Calculated properties

crystal; space group; case; functional; remark; result; experimental value
Al2As2GaSb; I-4m2, No. 119; +1.5% strain applied along the [100] axis; PBEsol; -; volume 25.1 Å³/atom; -
La2N3Ni2O; Fmmm, No. 69; -; r2SCAN; -; formation energy -1.10 eV/atom; -
Ga2InP2Sb; Cm, No. 8; -; OFR2; doubtful: it includes the strain energy of another functional's geometry; formation energy -0.22 eV/atom; -
Al2CuRu3; P3m1, No. 156; in the Ag3CuAl2 lattice; r²SCAN+SOC; -; density of states within about 0.2 eV of the Fermi level 0.907 states/eV per atom; -
open-framework Si (Si24); Cmcm, No. 63; shear strain of +2.25% between the [010] and [001] directions; RS-DDH; -; calculated smallest direct gap 1.014 eV; unstrained Si (Cmcm): smallest direct gap 1.39 eV (powder, optical absorption edge)
Al4AuCa2Pt5; Cmmm, No. 65; uniaxial ε_[001] = +1.5%, ε_⊥ = 0; CHGNet 0.3.0 (machine-learned potential); without LO-TO splitting; highest zone-center phonon frequency 312 cm-1; -
KCd2InSe4; I-42m; +1% biaxial strain in the (001) plane; r2SCAN; -; strain normal to the (001) plane -2.912 %; -
Mo2Ti; Cmme, No. 67; -; r2SCAN; -; "density 8.300 g/cm³; mean distance to the nearest neighbour 2.695 Å; lattice constant a 3.149 Å; lattice constant b 4.545 Å; lattice constant c 13.41 Å; mean distance from the Ti site to its 14 nearest neighbours 2.971 Å"; -
hexagonal Sb2Te; P-3m1; -0.75% biaxial strain in the (10-10) plane; r²SCAN+D3(BJ); -; lowest optical phonon at the zone centre (negative if imaginary) 25.62 cm⁻¹; -
AlNb2Sc; P4/mmm, No. 123; -; PBEsol; -; volume 17.9 Å³/atom; -
CdPb2S5Sn2; R-3m, No. 166; -; r2SCAN; -; volume 24.5 Å³/atom; -
hexagonal B2Hf; -; uniaxial ε_[11-20] = +3%, ε_⊥ = 0; PBEsol; -; lowest optical phonon at the zone centre (negative if imaginary) 424.2 cm⁻¹; -
ordered AlSnSe1.5S0.5; Fmm2, No. 42; -3% strain applied along the [010] axis; HSE06; -; calculated band gap 0.00 eV; -
Ga2Ru; Fddd, No. 70; +2.25% biaxial strain parallel to (001); MACE-MPA-0 (machine-learned potential); -; volume 14.9 Å³/atom; -
CsNO3; Pmmn, No. 59; +2% biaxial strain parallel to (100); r²SCAN+D3(BJ); -; volume 17.6 Å³/atom; unstrained CsNO3 (P31): volume 18.00 Å³/atom (diffraction)
ordered Sr0.5Ca1.5SnO4; Pm, No. 6; -; r2SCAN; -; volume 13.5 Å³/atom; -
Br6PbPd; R-3m, No. 166; -; DD-r²SCANH; -; calculated band gap 0.98 eV; -
MoZnAl2; I-4m2; -; RPA@r²SCAN; -; formation energy -0.27 eV/atom; -
AsBaO3; Fm-3m, No. 225; -; LDA; -; calculated band gap 0.37 eV; -
NbZr3; Pmm2; on the lattice of HfZr3; sX-LDA; -; calculated band gap 0.00 eV; -
Cr3Ta4; P6/mmm, No. 191; +2.4% strain applied along the [0001] axis; HSE06; -; volume 15.4 Å³/atom; -
AgAuIn4; P4/mmm; -; HSE06; -; density of states within about 0.2 eV of the Fermi level 0.319 states/eV per atom; -
ordered In0.5Ga0.5S; R3m, No. 160; -1% strain applied along the [0001] axis; HSE06+D3(BJ); -; volume 22.8 Å³/atom; -
Al2MgO4 spinel; -; -3% biaxial strain parallel to (110); PET-OMAD-S (machine-learned potential); -; volume 9.2 Å³/atom; unstrained Al2MgO4 (Fd-3m): volume 9.87 Å³/atom (diffraction)